Simulation summary

Crystal, Space group, Case, Theory, Result, expt.
Ga4AlAs5, R3m, on the lattice of Ga4AlP5, optB88-vdW, hole eff. mass (directional harmonic avg.) 0.143 m_0, -
SrTiO3, P4mm, -, revPBE, atomic volume 12.6 Å³ per atom, SrTiO3 (Pm-3m): volume = 11.85 Å³/atom (diffraction)